First-principles data

At the DFT-LDA level, Y2TeS [R3m] shows a volume of 23.2 Å³/atom.
At the HSE level, NbS [P-6m2] (+2% biaxial strain in the (10-10) plane) shows a volume of 15.6 Å³/atom. Experiment gives unstrained NbS (P-6m2) a volume of 15.55 Å³/atom (diffraction).
According to MACE-MPA-0 (machine-learned potential), NiUAs2 [P4/nmm] (remark: not the ground state) has a volume of 18.0 Å³/atom.
At the PET-MAD-S 1.6 (machine-learned potential) level, MoRu4Al3 [Cmmm] shows a volume of 13.7 Å³/atom.
According to SCAN+rVV10, TaNbIr10 [C2/m] has a volume of 14.1 Å³/atom.
At the r²SCAN level, Th4N2Bi2SO [C222] shows a volume of 23.5 Å³/atom.
At the GGA-PBEsol level, Pt2CoTi3Si3 [P3m1] shows a volume of 16.0 Å³/atom.
According to PET-OMat-S (machine-learned potential), Ni3Sr2Sb4 [P-4m2] has a volume of 23.4 Å³/atom.